crystal; space group; system; measured; theory; calculated band gap [eV]
silver aluminum sulfide; #156; (0001) biaxial strain, ε_∥ = +3%, ε_⊥ = 0; unstrained AgAlS2 (I-42d): band gap 3.13 eV (single crystal, room-temperature gap); HISS; 3.33